Calculated properties

Compound	Symmetry	System	Method	Remark	Calculated band gap Eg [eV]	experiment
SiC	R-3m	-	RPBE	-	0.33	SiC (α, P63mc): band gap = 2.99 eV (300 K, indirect)
PbPdS2	Imma, No. 74	-	DFT (PBE)	-	0.18	-
GeYSbSe4	-	sheet	HSE06@PBE	-	1.68	-
InGaSe2	P3m1	+3% uniaxial strain along [11-20]	r2SCAN+rVV10	-	0.50	-
BaAl2ZrO6	R32, No. 155	-	HSE06@PBE	-	4.94	-
ordered Hf0.25Zr0.5Ti0.25O2	Pm, No. 6	under uniaxial strain of -0.5% in the [001] direction	DFT (PBE)	-	3.46	-
AlGa2N3	Cmc2_1, No. 36	-	HSE06@PBE	-	4.01	AlGa2N3 (alloy, P63mc): band gap = 4.09 eV (film, photoluminescence peak)
CuInTe2	I-42d	+1.5% biaxial strain in the (100) plane	PBE+D3(BJ)	-	0.00	unstrained CuInTe2 (I-42d): band gap = 0.95 eV
Al2SiO5	Pnnm, No. 58	-	HSE06@PBE	-	6.78	band gap = 9.2 eV (andalusite, 300 K, normal-incidence specular reflectance)
ordered W0.5Mo0.5Se1.75Te0.25	Pm, No. 6	(100) biaxial strain, ε = -1.5%	HSE06@PBE	-	1.39	-
CaZrO3	P4mm, No. 99	at the lattice parameters of PbZrO3	DFT (PBE)	-	3.22	-
GaAlNP	Pmc2_1, No. 26	-	HSE06@PBE	-	0.97	-
CaHg5	F-43m, No. 216	-	PBE+D3(BJ)	-	0.00	CaHg5 (phase not stated): band gap = 0 eV (a metal, no gap)
Sn6SSe2Te3	C2/m, No. 12	+2% biaxial (001) strain at constant perpendicular cell length	HSE06 hybrid DFT	-	0.00	-
K2La2Hf3O10	I4/mmm, No. 139	-	DFT (PBE)	-	3.40	-
VMo3S8	Imm2, No. 44	-	GFN1-xTB (tight binding)	doubtful: it relaxed to a cell whose proportions differ from the given one's by over 8%	0.00	-
ordered W0.5Mo0.5O3	Pmm2, No. 25	-	HSE06@PBE	-	1.82	-
BaMgSe2	R-3m, No. 166	pressurized to 6 GPa	HSE06@PBE	-	2.31	-
2H-SnS2	P-3m1, No. 164	-2.4% biaxial (0001) strain at constant perpendicular cell length	HSE06 hybrid DFT	-	2.06	unstrained SnS2 (CdI2 type, berndtite, P-3m1): band gap = 2.2 eV
orthorhombic FeS2	-	(001) biaxial strain, ε = +1.5%	GW (G₀W₀@PBEsol)	doubtful: the step to a band edge, which was taken from another method's bands, may not hold here	0.63	-
TaW2Mo3N6	P3m1, No. 156	-	WC	-	0.00	-
ZrVP	Pnma, No. 62	-	DFT (PBE)	-	0.00	-
Sn2ZrSe3Te3	P3m1, No. 156	-	HSE06 hybrid DFT	-	0.00	-
ordered AlAs0.75Sb0.25	R3m, No. 160	(10-10) biaxial strain, ε = +3.6%	HSEsol	-	0.85	-